compound  space group  case  method  remark  result  measured
tetragonal HfSrO3  No. 140  iridium substituting for hafnium (IrHf), site fraction 1/8  PBEsol  -  calculated width of the largest electronic gap close to EF 2.171 eV; calculated electronic gap between occupied and empty levels 0.000 eV  undoped HfSrO3 (cubic perovskite, Pm-3m): band gap = 6.1 eV
BaSr2ZnF8  P2/m  neutral F vacancy (3-fold site), 36-atom cell  HSE06  -  calculated width of the largest electronic gap close to EF 4.882 eV; calculated electronic gap between occupied and empty levels 1.539 eV; net spin magnetic moment per cell 1 μ_B; largest on-site spin moment 0.165 μ_B  -
intermetallic Ba2Cu4Zn5(100)  No. 12  film 10.2 angstroms in thickness  r2SCAN+SOC  doubtful: it includes the strain energy of another functional's geometry  E_surf 1.01 J/m2  -
WSTe  No. 187  chlorine substituting for tellurium (ClTe), site fraction 1/8  r2SCAN+D3(BJ)  -  cell length a 3.311 angstrom; cell parameter along the c axis 13.34 angstrom; average nearest-neighbor distance at the 3-coordinate dopant site 2.502 angstrom; per-atom volume change ΔV/V0 -1.206 %  -
intermetallic TaMoCo4Pt2  No. 38  palladium substituting for cobalt (PdCo) (site 2 of 2), site fraction 1/16  PBEsol  -  cell length a 4.221 angstrom; b 5.385 angstrom; cell parameter along the c axis 9.003 angstrom; average nearest-neighbor distance at the 12-coordinate dopant site 2.655 angstrom; per-atom volume change ΔV/V0 1.202 %  -
B2NP  Pmn21  -  r2SCAN  -  volume 8.7 A^3/atom  -
GaInAgNaTe4  No. 82  -  PBEsol  -  mass density 5.170 g cm⁻³; average nearest-neighbor distance 2.717 angstrom; cell length a 6.224 angstrom; cell parameter along the c axis 13.69 angstrom; avg. distance from In to its 4 NNs 2.816 angstrom; avg. distance from Ga to its 4 NNs 2.642 angstrom  -
Cu2GeSe3  No. 8  -  r2SCAN  -  volume 21.6 A^3/atom  Cu2GeSe3 (Cc): volume = 21.48 Å³/atom (293 K, diffraction)
HfCoAl2  P4/mmm  Ta substituting for Hf, 1 in 8  PBEsol  doubtful  net spin magnetic moment per cell 2.34 μ_B  -
zirconium chromium silicide (Zr2Cr3Si)  No. 194  manganese substituting for chromium (MnCr), site fraction 1/18  r2SCAN  -  DOS within ~0.4 eV of EF 0.841 states/eV per atom  -
strontium gold silicide (SrAu3Si2)  No. 12  -  HSE06  -  DOS within ~0.4 eV of EF 0.315 states/eV per atom  -
Ta3Sn  Pm-3n  Be substituting for Sn, 1 in 8  SCAN+rVV10  -  DOS within ~0.4 eV of EF 0.966 states/eV per atom  -
intermetallic TiCrMnAl(110)  No. 216  film 6.3 angstroms in thickness  rMS-RPBEl  doubtful  DOS within ~0.2 eV of EF 0.751 states/eV per atom; degree of spin polarisation around EF -24.16 %; largest on-site spin moment 3.449 μ_B  -
La4SbSeS2  No. 47  -  N12  doubtful: it includes the strain energy of another functional's geometry  mixing enthalpy with respect to Pmmm La4SbSe3 and Pmmm La4SbS3 20.99 meV per atom  -
Ge3Si  No. 25  indium substituting for germanium (InGe) (next to 4 Ge), site fraction 1/24  LAK  doubtful: it includes the strain energy of another functional's geometry  substitution energy 0.76 eV  -
intermetallic Nb4VIr5(110)  No. 123  film 6.0 angstroms in thickness  PBEsol  -  E_vac − EF 4.69 eV  -
Sr2Li4AsPH2  No. 38  -  vdW-DF-cx  -  formation energy per atom -0.85 eV/atom  -
intermetallic Ba3Mg3CuAu2  No. 189  -  r2SCAN  -  volume 29.3 A^3/atom  -
intermetallic ScPt2In  -  (110)-oriented slab, thickness ≈ 7 Å  v2-sregTM  -  DOS within ~0.2 eV of EF 0.375 states/eV per atom  -
vanadium palladium sulfide (VPdS2)  No. 187  -  HSEsol  -  DOS within ~0.2 eV of EF 0.343 states/eV per atom; ⟨vF⟩ 4.458 10⁵ m/s  -
intermetallic Ti3Cu2Al  No. 123  neutral titanium-on-aluminum antisite defect (TiAl), 24 atoms/cell  r2SCAN  -  average outward displacement of the defect's nearest neighbors 0.001 angstrom; max. displacement of host atoms 0.029 angstrom  -
In5PAs3Sb(100)  No. 44  film 8.7 angstroms in thickness  TM  -  ionization potential 4.74 eV  -
intermetallic Pd8CuIn2(100)  No. 12  film 13.3 angstroms in thickness  r2SCAN+SOC  -  E_vac − EF 4.45 eV  -
zirconium bismuth arsenide (Zr6Bi2As)  No. 157  phosphorus substituting for bismuth (PBi), site fraction 1/6  HISS  -  DOS within ~0.4 eV of EF 0.552 states/eV per atom  -
nickel gallium phosphide (Ni7GaP2)  No. 139  neutral vacant phosphorus site (VP), relative to the pure elements, supercell of 50 atoms  HSE06  doubtful: it includes the strain energy of another functional's geometry  formation energy E_f 3.51 eV  -
intermetallic Fe9AlGa2  No. 71  -  PET-OMat-S (machine-learned potential)  -  formation energy per atom -0.12 eV/atom  -
perovskite InLaO3  -  sulfur substituting for oxygen (SO) (4-fold site), site fraction 1/24  HSE06  -  cell length a 5.918 angstrom; b 8.448 angstrom; cell parameter along the c axis 5.763 angstrom; average nearest-neighbor distance at the 4-coordinate dopant site 2.602 angstrom; per-atom volume change ΔV/V0 2.946 %  -
intermetallic BaCa6Mg2  No. 123  neutral vacant magnesium site (VMg), 36 atoms/cell  HSE06  -  DOS within ~0.4 eV of EF 0.945 states/eV per atom  -
RhPd5  Cmmm  (100) surface, 7.7 Å film  SG4  doubtful  DOS within ~0.2 eV of EF 2.136 states/eV per atom  -
intermetallic WMnFeAl(110)  No. 216  film 8.2 angstroms in thickness  PBEsol  -  average nearest-neighbor distance 2.454 angstrom; slab thickness d between the centres of the outermost atoms 6.522 angstrom; smallest interatomic separation 2.414 angstrom  -
Ti5In2Bi  I4/mmm  -  r2SCAN+rVV10  -  DOS within ~0.2 eV of EF 0.784 states/eV per atom  -
Ag6SiSO8  No. 141  copper substituting for silver (CuAg) (5-fold site), site fraction 1/12  PBEsol  -  substitution energy -0.38 eV  -